1. NaLu2NbO6 in R3, No. 146: HSE06 computed least direct gap 5.69 eV, density 7.17 g/cm³
2. RbBiFe2O5 in P2/c, No. 13: r2SCAN+U energy of formation -1.66 eV per atom
3. BiCoO3 in Pcca, No. 54: r2SCAN+U energy of formation -1.20 eV per atom
4. La4Mg3FeNi16 in P-43m, No. 215: r2SCAN largest atomic moment 3.36 μB, magnetisation 0.23 T, size of the spin polarisation at Fermi level 71 %, lead of parallel spins over the best other order 44.2 meV per magnetic atom
5. Y2Cu2BeSi3 in Amm2, No. 38: r2SCAN density 5.08 g/cm³, energy above competing phases 4 meV/atom, cohesive energy 4.89 eV/atom, states at Fermi level 0.27 per eV per atom
6. Ta5O7 in I-4m2, No. 119: r2SCAN volume 12.1 Å³ per atom
7. Cs2Ag2GeS4 in Fddd, No. 70: r2SCAN+rVV10 energy of formation -0.72 eV per atom
8. CeRhTl5 in P4/mmm, No. 123: r2SCAN density 11.76 g/cm³, energy above competing phases 11 meV/atom, cohesive energy 3.09 eV/atom, states at Fermi level 0.51 per eV per atom
9. FePSe in P21/c, No. 14: r2SCAN+rVV10 density 6.37 g/cm³, energy above competing phases -21 meV/atom, cohesive energy 4.15 eV/atom [expt.: density 6.2 g/cm³ (arsenopyrite type, 298 K, X-ray density)]
10. Cs2InGaF6 in Fm-3m: HSE06 computed least direct gap 5.20 eV
11. KMn2F7 in C2/c: PBE largest atomic moment 3.33 μB, magnetisation 0.59 T, lead of parallel spins over the best other order 13 meV per magnetic atom
12. LiB6C in Amm2, No. 38: PBE energy above competing phases -40 meV/atom
13. LuAuO2 in R-3m, No. 166: r2SCANh net moment 0.00 μB per atom
14. MnP in P-6m2, No. 187: r2SCAN energy of formation -0.40 eV per atom [expt.: MnP (Pnma): formation enthalpy -27 kcal/mol, or -0.585 eV/atom (298 K)]
15. RhPtAg2Zn4 in P4/mmm, No. 123: r2SCAN+rVV10 energy of formation -0.32 eV per atom
16. tetragonal TlInTe2 in I4/mcm: HSE06 computed band gap 0.96 eV [expt.: band gap 0.86 eV (indirect)]
17. CuHf4N3 in R-3m, No. 166: r2SCAN density 12.91 g/cm³, energy above competing phases 81 meV/atom, cohesive energy 6.88 eV/atom, states at Fermi level 0.25 per eV per atom
18. Cs2Cr2Cl5F in Cc, No. 9: r2SCAN+U+rVV10 density 3.70 g/cm³, energy above competing phases 24 meV/atom
19. UBe2C2 in P-3m1, No. 164: the learned potential PET-OMATPES (at r2SCAN's structures) formation energy by a learned potential -0.235 eV per atom, height by a learned potential above the mixture, or above the other try 56 meV per atom, pressure by a learned potential at DFT's cell -3 GPa
20. Hg2GeO4 in I41/a: r2SCAN+U computed least direct gap 2.73 eV
21. Gd2Mg3Al in R-3m, No. 166: r2SCAN shear modulus 31.1 GPa, Young's modulus 77 GPa
22. LaIrGe2 in Cmcm, No. 63: r2SCAN computed band gap 0.00 eV
23. rock-salt LaTe: r2SCAN density 6.46 g/cm³, energy above competing phases -105 meV/atom, cohesive energy 4.94 eV/atom, states at Fermi level 0.71 per eV per atom [expt.: density 6.68 g/cm³ (cubic, theoretical density)]
24. NaLiMn2O4 in C2/m: r2SCAN+rVV10 computed band gap 1.83 eV
25. Mg2TiH6 in Immm, No. 71: r2SCAN largest atomic moment 0.74 μB, magnetisation 0.00 T, size of the spin polarisation at Fermi level 0.0 %, lead of parallel spins over the best other order -202 meV per magnetic atom
26. Sm2MgSi2 in P4/mbm, No. 127: r2SCAN volume 23.0 Å³ per atom
27. LiCrSe2 in P-3m1: PBE computed band gap 0.75 eV
28. CsAlTi2O6 in Immm, No. 71: r2SCAN+rVV10 net moment 0.00 μB per atom
29. Cs2TiF6 in Fm-3m, No. 225: r2SCAN volume 20.5 Å³ per atom [expt.: Cs2TiF6 (P-3m1): volume 18.59 Å³/atom (295 K, diffraction)]
30. La3NiO6 in C2/m, No. 12: r2SCAN+U density 5.88 g/cm³, energy above competing phases 133 meV/atom
31. LuOF in P4/nmm: HSE06 computed least direct gap 6.44 eV
32. LiSiAsTe in Pca21, No. 29: r2SCAN+rVV10 volume 24.7 Å³ per atom